In the lab, C3H5N3O8 (Cmc21) at ambient pressure shows a volume of 10.48 Å³/atom (293 K, diffraction).
Q: What does r2SCAN+D3(BJ) give for C$_3$H$_5$N$_3$O$_8$ (Cmc2$_1$) (P = 2 GPa)?
A: The cell volume per atom is 9.1 A^3/atom.

Measurements on SrBiO3 (P21/c) find a volume of 15.38 Å³/atom (diffraction).
Task: estimate the GGA-PBEsol result for strontium bismuth oxide (SrBiO$_3$) (C2/m).
Answer: cell volume per atom 15.5 A^3/atom

Q: What does TPSS give for ordered Ag$_2$Si$_{0.5}$Ge$_{0.5}$S$_3$ (Cm) (P = 8 GPa) (remark: doubtful)?
A: The m$_e$* is 0.45 m0.

Q: What does HSE give for AgHgIS (Pmma) (biaxial ε$_∥$ = +2.4%, (001) plane)?
A: The calculated electronic band gap is 2.38 eV.

In experiments on Xe (Fm-3m) at ambient pressure, the band gap is 9.3 eV (exciton series limit in absorption and reflection).
Task: estimate the DD-RSH-CAM result for Xe (P63/mmc) (at 8 GPa).
Answer: calculated smallest direct gap 9.444 eV

Q: What does r2SCAN+D3(BJ) give for BiF$_5$N$_2$ (Immm)?
A: The m$_e$* is 1.50 m0.

Q: What does GGA-PBEsol give for lutetium molybdenum nitride (LuMoN$_2$) (R$\bar{3}$m) (using the ScMoN$_2$ cell parameters)?
A: The density of states within about 0.2 eV of the Fermi energy is 0.329 states/eV per atom and the mean Fermi speed is 5.318 10⁵ m/s.

Q: What does r2SCAN+D4 give for C$_5$H$_4$O$_3$ (P2$_1$/c) (P = 2 GPa)?
A: The harmonic mean of the directional hole effective masses is 6.705 m0.

Q: What does GGA-PBEsol give for calcium nickel tin carbide (Ca$_2$Ni$_6$SnC) (R$\bar{3}$m) (biaxial ε$_∥$ = +1.2%, (0001) plane)?
A: The cell volume per atom is 14.9 A^3/atom.

Q: What does MS1 give for AsBGa$_4$N$_4$ (R3m) (P = 1 GPa)?
A: The density of states within about 0.2 eV of the Fermi energy is 0.111 states/eV per atom.

Task: estimate the GGA-PBEsol result for Ti$_3$Pd$_2$PtIn$_3$ intermetallic (P$\bar{6}$2m).
Answer: cell volume per atom 17.2 A^3/atom

Q: What does r²SCAN give for spinel CdS$_4$Y$_2$ (Fd$\bar{3}$m)?
A: The cell volume per atom is 25.4 A^3/atom.

Q: What does GGA-PBEsol give for CdCrRh2 (P4/mmm) (remark: without LO-TO splitting)?
A: The highest optical phonon frequency at Γ is 299 cm-1.

Task: estimate the GGA-PBEsol result for zirconium niobium palladium antimonide (ZrNbPd$_{12}$Sb$_2$) (I4/mmm) (uniaxial [100] strain of +1.6%).
Answer: density of states within about 0.4 eV of the Fermi energy 0.491 states/eV per atom, ΔE vs. the undeformed cell 1.617 meV atom⁻¹ and tension-positive uniaxial stress 2.164 GPa

Q: What does HSE give for Br$_2$Li$_4$O (I4/mmm) (+2% equibiaxial strain in (110), other strain components zero)?
A: The calculated smallest direct gap is 5.991 eV.

Task: estimate the EAM (force field) result for Fe$_7$Ni intermetallic (Pmmm).
Answer: cell volume per atom 11.5 A^3/atom